Simulation summary

Task: estimate the r2SCAN result for tetragonal Au3 In1 Sb2 (I4/mmm) (remark: without LO-TO splitting).
Answer: highest zone-center phonon frequency 146 cm-1

Task: estimate the r2SCAN+rVV10 result for trigonal Al10 Ti1 W1 (P312).
Answer: density of states within about 0.4 eV of the Fermi level 0.471 states/eV per atom

Task: estimate the HSE06 result for hexagonal Ag1 Zn3 (P-6m2).
Answer: volume 16 Å³/atom

Q: What does LDA give for rhombohedral Br6 Mg1 Mo1 (R-3) (remark: doubtful: it includes the strain energy of another functional's geometry)?
A: The formation energy is -1.1 eV/atom.

Task: estimate the HSE12 result for SrAg2Al3 (P6/mmm).
Answer: calculated band gap 0.0 eV

Q: What does HSE06 give for rhombohedral Au1 Ba2 Cl1 O2 (R-3m) ((11-20) biaxial strain, ε = -1%)?
A: The calculated band gap is 3.5 eV.

Task: estimate the PBEsol result for cubic Ga1 Ni1 Ta1 (F-43m) ((001) biaxial strain, ε = -2%).
Answer: lowest optical phonon at the zone centre (negative if imaginary) 194.5 cm⁻¹

When unstrained Ni2 Si2 Y1 (I4/mmm) is measured, the volume is 14.97 Å³/atom (diffraction).
Q: What does PBEsol give for tetragonal Ni2 Si2 Y1 (I4/mmm) ((110) biaxial strain, ε = +2%)?
A: The volume is 15 Å³/atom.

Q: What does LDA give for tetragonal Cr8 Ta3 V1 (P-4m2)?
A: The density of states within about 0.4 eV of the Fermi level is 1.150 states/eV per atom.

When SiO2 (P42/mnm) is measured, the optical gap is 8.75 eV (single crystal, 290 K, optical absorption threshold).
Task: estimate the PBEsol result for stishovite (silicon dioxide) (P4_2/mnm).
Answer: calculated smallest direct gap 5.354 eV

Task: estimate the WC result for Li2HgSiTe4 (I-42m).
Answer: volume 30 Å³/atom

Q: What does PET-MAD-S 1.6 (machine-learned potential) give for cubic Ca1 Cu1 Pt1 Sr1 (F-43m)?
A: The lowest optical phonon at the zone centre (negative if imaginary) is 62.26 cm⁻¹.

Task: estimate the PET-OMAD-S (machine-learned potential) result for AgGaSTe (I212121) (remark: without LO-TO splitting).
Answer: highest zone-center phonon frequency 310 cm-1

Q: What does PBEsol give for PdF4 (Fdd2) (+1.6% biaxial strain in the (001) plane) (remark: doubtful)?
A: The static dielectric constant is 6.

Q: What does PBEsol give for orthorhombic Al3 In2 La3 Mg1 Y3 (Imm2)?
A: The longitudinal speed of sound in a polycrystal is 4.283 km/s, the transverse speed of sound in a polycrystal is 2.420 km/s and the elastic Debye temperature is 270.1 K.

Task: estimate the PET-OMAD-S (machine-learned potential) result for tetragonal B2 C2 Sr1 (I4/mcm).
Answer: bulk modulus 133 GPa

Q: What does r2SCAN+D3(BJ) give for alpha-platinum(IV) oxide (P6_3mc)?
A: The volume is 12 Å³/atom.

Q: What does revTPSS give for rhombohedral Al1 In2 N5 Sc2 (R-3m)?
A: The hole mass (harmonic mean over directions) is 0.627 m_e.

Task: estimate the PET-OMat-S+D3(BJ) (machine-learned potential) result for orthorhombic Ag1 K2 Sb1 (Cmcm) (uniaxial strain ∥ [100]: -1.5%).
Answer: energy relative to the unstrained cell 0.910 meV/atom and uniaxial stress, positive in tension -0.604 GPa

Q: What does optB86b-vdW give for rhombohedral Be3 Cd2 Se7 Zn2 (R3m)?
A: The formation energy is -0.6 eV/atom.

Task: estimate the r2SCAN result for CN (Pnnm).
Answer: volume 6 Å³/atom

Task: estimate the MACE-MPA-0 (machine-learned potential) result for tetragonal As1 Cu1 O1 Pd1 (P4/nmm).
Answer: shear modulus (Hill average) 14.01 GPa, Young's modulus (Hill average) 38.65 GPa, elastic constant C11 113.4 GPa, elastic constant C12 79.90 GPa, elastic constant C13 33.51 GPa and elastic constant C33 46.00 GPa

Task: estimate the r2SCANh result for rhombohedral C1 S1 Sc2 (R3m) ((0001) biaxial strain, ε = -1%).
Answer: calculated smallest direct gap 1.372 eV

Task: estimate the rVV10 result for orthorhombic Pb3 Si3 Sn2 (Amm2).
Answer: volume 32 Å³/atom

When MgTe (F-43m) is measured, a = 6.42 Å (zincblende). When MgTe (phase not stated) is measured, the density is 3.86 g/cm³ (hexagonal).
Task: estimate the r2SCAN result for B3 magnesium telluride.
Answer: lattice constant a 6.465 Å, density 3.733 g/cm³, mean distance to the nearest neighbour 2.800 Å and mean distance from Mg to its 4 nearest neighbours 2.800 Å

Task: estimate the HSE06 result for tetragonal ordered ZnSe0.25Te0.75 (I-42m).
Answer: volume 27 Å³/atom

Task: estimate the rVV10 result for triclinic Au1 O3 Se1 (P-1).
Answer: shear modulus (Hill average) 11.24 GPa, Young's modulus (Hill average) 29.66 GPa and Poisson's ratio (Hill average) 0.320

Task: estimate the MACE-MPA-0+D3(BJ) (machine-learned potential) result for monoclinic ordered Si0.5Ge0.5O2 (Cm) (remark: doubtful).
Answer: energy of mixing from SiO2 and GeO2 in the I-4 structure 10.56 meV/atom

Q: What does HSE06 give for In3Bi2 (P-3m1) (remark: without LO-TO splitting)?
A: The highest zone-center phonon frequency is 106 cm-1.

Q: What does PBEsol+D3(BJ)+SOC give for CsHS (R3m)?
A: The calculated smallest direct gap is 2.954 eV.

Q: What does r2SCAN give for rhombohedral C1 O3 Rb1 (R-3c) (remark: without LO-TO splitting)?
A: The highest zone-center phonon frequency is 1441 cm-1.

Task: estimate the PBEsol result for monoclinic Ac1 Lu1 Na2 Se4 (P2/m).
Answer: formation energy -1.6 eV/atom